Computed values

Within r2SCAN meta-GGA, Gd4O4Se3 [Cm] is found to have a mean atomic volume of 18.8 Å³/atom.
YInTe2 [R-3m] was studied in r2SCAN meta-GGA, where its mean atomic volume equals 34.1 Å³/atom.
Y3AgN [Imma] was studied in r2SCAN meta-GGA, where its mean atomic volume equals 21.7 Å³/atom.
Within r2SCAN meta-GGA, defect chalcopyrite cadmium thiogallate is found to have a mean atomic volume of 22.8 Å³/atom. As measured, it has a volume of 22.37 Å³/atom (diffraction).